Within hybrid DFT (HSE06), AsGa3N2 (#156) is found to have a cell volume per atom of 14.7 A^3/atom.
Ag2CrInO4 (#12) was studied in HISS (remark: not the ground state), where its cell volume per atom equals 13.2 A^3/atom.
Within hybrid DFT (HSE06), Cu2MgSeSiTe3 (#8) is found to have a cell volume per atom of 26.5 A^3/atom.
Within HSEsol, Al3BiInP3 (#156) is found to have a cell volume per atom of 23.8 A^3/atom.
Cu3Sn (Pm-3m) was studied in DFT (LDA), where its cell volume per atom equals 13.4 A^3/atom. Measurements on Cu3Sn (Cmcm) find a volume of 14.28 Å³/atom (293 K, diffraction).
Within mBEEF, CsH2I (#59) (+1.6% isotropic strain within the (001) plane) is found to have a cell volume per atom of 34.0 A^3/atom.
Within MS-B86bl, Cd3S2Se (#71) (pressure: 0.5 GPa) is found to have a cell volume per atom of 21.4 A^3/atom.
L12 Pd3Ti (#221) was studied in DFT (r2SCAN), where its cell volume per atom equals 14.7 A^3/atom. As measured, it has a volume of 13.94 Å³/atom (diffraction).
Within DFT (PBEsol), CaMn2Bi2 (P21/m) (remark: not the ground state) is found to have a cell volume per atom of 23.5 A^3/atom.
MgRhZr2 (#99) was studied in DFT (PBEsol), where its cell volume per atom equals 19.2 A^3/atom.
NbPdS2 (#166) was studied in SOGGA, where its cell volume per atom equals 16.8 A^3/atom.
Cu2CdIn2Se5 (Cm) was studied in DFT (r2SCAN), where its cell volume per atom equals 25.4 A^3/atom.
Li2ZnGeTe2Se2 (P1) was studied in vdW-DF-C09, where its cell volume per atom equals 26.6 A^3/atom.
zinc-blende GeSn (pressure: 1.5 GPa) was studied in WC, where its cell volume per atom equals 27.8 A^3/atom.
Within HISS, GeIrNiSi (#26) is found to have a cell volume per atom of 13.5 A^3/atom.
BNiRh2Ti (#123) was studied in DFT (r2SCAN), where its cell volume per atom equals 12.6 A^3/atom.
Within DFT (LDA), La2PtPdP2 (P-6m2) (+1% biaxial strain in the (0001) plane) is found to have a cell volume per atom of 20.3 A^3/atom.
GeS2Sn (#6) was studied in rev-vdW-DF2, where its cell volume per atom equals 23.4 A^3/atom.
CoIrMoW (#47) (+1.2% isotropic strain within the (001) plane) was studied in r2SCAN+SOC, where its cell volume per atom equals 14.1 A^3/atom.
Within hybrid DFT (HSE06), BiK3O9Ta2 (#164) is found to have a cell volume per atom of 13.1 A^3/atom.
Within DFT (r2SCAN), CuGaHg2S3Te (#1) is found to have a cell volume per atom of 24.1 A^3/atom.
Within DFT (PBEsol), As3B2Ga4Sb3 (#156) (+0.5% isotropic strain within the (0001) plane) is found to have a cell volume per atom of 22.5 A^3/atom.
Within DFT (r2SCAN), GaOPS3 (#1) is found to have a cell volume per atom of 21.0 A^3/atom.
GaPt2SbZr2 (#122) (+1.6% axial strain in the [110] direction) was studied in DFT (r2SCAN), where its cell volume per atom equals 20.9 A^3/atom.